At the HSE06@PBE level, a 2D sheet of gallium(II) sulfide (parallel bilayer, S-on-S stacking) shows a calculated smallest direct gap of 3.310 eV.

At the r2SCAN meta-GGA level, ferroelectric LiTaO3 [R3c] (remark: doubtful) shows a CBM effective mass of 0.99 m_e.

Measurements on LaZn2 (Imma) find a formation enthalpy of -101.1 kJ/mol (powder, 298 K, solution calorimetry in liquid tin). At the r2SCAN+SOC level, LaZn2 [P6/mmm] (remark: doubtful: it includes the strain energy of another functional's geometry) shows a formation enthalpy of -0.4 eV per atom.

At the r2SCAN meta-GGA level, Y2Ag2MgSn [P3m1] (1 + 1 superlattice) shows a calculated density of 6.180 g/cm³, an average nearest-neighbor distance of 2.881 Å, a cell parameter a of 4.694 Å, a lattice parameter c of 7.554 Å, an average nearest-neighbor distance around Sn (CN = 10) of 3.136 Å and an average nearest-neighbor distance around Mg (CN = 10) of 3.136 Å.

At the DFT-LDA level, MnNi6Co [Amm2] shows a net magnetization of 1.0 μ_B/atom.

At the PET-MAD-S 1.6 (machine-learned potential) level, MoTa [P4/mmm] (3/3 superlattice) shows a V/N of 17 Å3/atom.

At the DFT (PBEsol) level, LiNaAs2Se4 [Cm] (2/2 superlattice) shows a directional harmonic mean hole mass ⟨1/m_h*⟩⁻¹ of 0.631 m_e.

At the DFT (PBE) level, TiHfC2 [C2/m] shows a V/N of 11 Å3/atom.

According to DFT (PBEsol), VHfCN [P4/mmm] (remark: doubtful) has a formation enthalpy of -1.0 eV per atom.

At the vdW-DF-C09 level, a 2D sheet of MoSSe (bilayer, parallel stacking, S above a hollow site) (remark: doubtful) shows an E_vac − E_CBM of 3.8 eV.

In experiments on FeNi (P4/mmm), the volume is 11.49 Å³/atom (diffraction). According to EAM (force field), L10 FeNi has a V/N of 11 Å3/atom.

At the DFT (PBE) level, TiHfSi2O8 [Cmmm] (1/1 superlattice) shows a CBM effective mass of 0.77 m_e.